We ran PET-OMAD-S (machine-learned potential) on hexagonal diamond Si (P6_3/mmc) and found that its volume is 20.0 Å³ per atom. Experimentally, Si (Fd-3m) has a volume of 20.02 Å³/atom (300 K, diffraction).

We ran PET-MAD-S 1.6 (machine-learned potential) on ordered IrGe0.5Si0.5 (P2_1) and found that its volume is 14.0 Å³ per atom.

When shandite-type Co3Sn2S2 is calculated with DFT (PBE), the volume is 15.8 Å³ per atom. In experiments on it, the volume is 15.54 Å³/atom (diffraction).

We ran PBE+D3(BJ) on Br2 Na2 O1 Tl2 (I4/mmm) and found that its volume is 28.8 Å³ per atom.

We ran PBE+D3(BJ) on ordered InSe0.625S0.375 (Cm) and found that its volume is 28.1 Å³ per atom.

We ran GFN1-xTB (tight binding) on ordered W0.25Mo0.75S2 (Pmm2) (remark: doubtful: it relaxed to a cell whose proportions differ from the given one's by over 8%) and found that its volume is 17.6 Å³ per atom.

When Ba1 Bi2 (Cmcm) is calculated with DFT (PBEsol), the volume is 35.2 Å³ per atom.

We ran r2SCAN meta-GGA on Ba1 Nb2 O6 Sr1 (Fm-3m) and found that its volume is 13.5 Å³ per atom.

When S5 Ta1 V1 (I4mm) (at 4 gigapascals) is calculated with DFT (PBEsol), the volume is 28.7 Å³ per atom.

When O1 Zn1 is calculated with rev-vdW-DF2, the volume is 12.1 Å³ per atom. Experiment gives it a volume of 11.90 Å³/atom (293 K, diffraction).

When Si4CSn3 (Pm) (at 2 GPa) is calculated with SevenNet-0 (machine-learned potential), the volume is 21.8 Å³ per atom.

We ran SevenNet-l3i5 (machine-learned potential) on Cu2 O2 Pb1 (I4_1/amd) and found that its volume is 15.7 Å³ per atom. In the lab, Cu2 O2 Pb1 (C2/c) shows a volume of 15.08 Å³/atom (diffraction).

We ran PET-OMat-S (machine-learned potential) on Co1 Ge2 Pt1 Si2 (R-3m) and found that its volume is 15.7 Å³ per atom.

When Al1 Se1 (C2/m) is calculated with r2SCAN+D3(BJ) (remark: doubtful), the volume is 26.2 Å³ per atom.

We ran DFT (PBE) on ilmenite NaBiO3 and found that its volume is 15.1 Å³ per atom. In experiments on it, the volume is 14.31 Å³/atom (diffraction).

When Br2 N2 Sr2 Ti1 (I4/mmm) (-0.8% [001] uniaxial strain) is calculated with DFT (PBE), the volume is 21.5 Å³ per atom.